DFT results

YSi3 [#139]; PBEsol; energy of formation -0.46 eV/atom
Cs6GaSb3 [#11]; HSE06; energy of formation -0.49 eV/atom
GaSb; r2SCAN+rVV10; energy of formation -0.20 eV/atom; vs measured: formation enthalpy = -42 kJ/mol (298 K, thermochemical tables)
SrAu2F8 [#97]; r2SCAN; energy of formation -2.08 eV/atom
Mg16TiSn15O48 [#146]; r2SCANh; energy of formation -2.37 eV/atom
CuGeON [#26], spin-unpolarized; r2SCANh; energy of formation -0.66 eV/atom
Ti6ZnSb [#200]; r2SCAN; energy of formation -0.26 eV/atom
BiMg2VO6 [Cmcm]; r2SCAN; energy of formation -2.49 eV/atom
Ti3Zn3C [#227]; r2SCAN; energy of formation -0.52 eV/atom
GdHgSn2 [P4/mmm]; r2SCAN; energy of formation -0.45 eV/atom
MgRhSi [#62]; r2SCAN; energy of formation -0.74 eV/atom
γ-Fe2SiO4; r2SCAN+U; energy of formation -2.19 eV/atom; vs measured: formation enthalpy = -1471 kJ/mol (γ, 298 K)